First-principles data

## Al2TaNbO8 (No. 30)
MACE-MPA-0 (machine-learned potential) results
bulk elastic modulus: 217 GPa

## K3TaNb2O9 (Cmmm), -0.5% uniaxial strain along [010]
PBEsol results
volume: 13 Å^3/atom

## SnHfO4 (No. 30)
PBEsol results
static ε_r: 16

## Mg4CdS5 (No. 160), lattice parameters set to Mg4CdSe5 values
optB88-vdW results
theoretical direct gap E_g,dir: 1.742 eV

## KSrCO3F (No. 187), under biaxial strain of +3% in the (11-20) plane
PBE0@PBE results
theoretical energy gap: 6.4 eV
measured: unstrained KSrCO3F (P-6m2): optical gap 6.36 eV (single crystal, UV transmission cut-off wavelength)

## ZrV3C4 (No. 166)
PBEsol results
remark: doubtful: it includes the strain energy of another functional's geometry
enthalpy of formation: -0.5 eV/atom

## Sr2HfTiO6 (No. 25)
PBEsol results
average electron effective mass: 1.49 m_0

## Sr2HfPbO6 (No. 225)
r2SCAN results
enthalpy of formation: -2.8 eV/atom

## BaSrHf2O6 (No. 123), ε_[001] = -2.4%, uniaxial
PET-OMAD-S (machine-learned potential) results
strain energy E_s: 8.561 meV atom⁻¹
uniaxial tensile stress (negative in compression): -8.437 GPa

## AuNi2Sn (No. 187)
PBEsol results
mass per unit volume: 11.15 g/cc
average nearest-neighbor distance: 2.513 angstrom
lattice constant a: 3.883 angstrom
cell length c: 4.941 angstrom
Ni-site bond length averaged over the 8 nearest neighbours: 2.537 angstrom

## cubic antiperovskite Ca3PbO
PBE+D3(BJ) results
isotropic aggregate V_P: 4.843 km/s
S-wave velocity of the polycrystalline material: 3.083 km/s
Debye temperature derived from elastic moduli: 356.4 K

## AlN
GW (G₀W₀@PBE) results
theoretical direct gap E_g,dir: 5.498 eV
measured: band gap 5.9 eV (wurtzite, 300 K)

## W7Co (No. 65)
MACE-MPA-0 (machine-learned potential) results
remark: without LO-TO splitting
highest-frequency Γ mode without LO–TO splitting: 184 cm-1

## SbTiO3 (No. 160)
r2SCAN results
magnetization M: 0.2 μ_B/atom

## V3Pb (P63/mmc)
r2SCAN results
D(E) averaged from about 0.2 eV below to about 0.2 eV above E_F: 1.158 states/eV per atom

## SnF2 (No. 136)
PBE results
E − E(P41212): 95.07 meV atom⁻¹

## InI3, sheet
PBE results
remark: doubtful
average electron effective mass: 1.61 m_0

## SnSi3Ge4 (No. 115), ε_[001] = -1.6%, uniaxial
r2SCAN results
m_h* (harmonic average over directions): 0.132 m_0
strain energy E_s: 1.905 meV atom⁻¹
uniaxial tensile stress (negative in compression): -1.639 GPa

## chalcopyrite CdSiAs2, under biaxial strain of +1.5% in the (001) plane
PBE results
remark: without LO-TO splitting
highest-frequency Γ mode without LO–TO splitting: 364 cm-1

## AlIn (P4/mmm), +4.5% uniaxial strain along [001]
PBE results
⟨ε_⊥⟩: -1.786 %

## CrFeCl3Br3 (No. 146)
MACE-MPA-0 (machine-learned potential) results
remark: doubtful: it includes the strain energy of another functional's geometry
enthalpy of formation: -0.9 eV/atom

## wolframite-type InNbO4
GW (G₀W₀@PBE) results
theoretical energy gap: 4.7 eV

## DyCo4C4 (No. 86)
PBE results
lattice constant a: 7.038 angstrom
cell length c: 3.568 angstrom

## GeSi3O8 (No. 65), +2.4% (001) biaxial strain, out-of-plane dimension fixed
GLLB-SC results
theoretical energy gap: 5.9 eV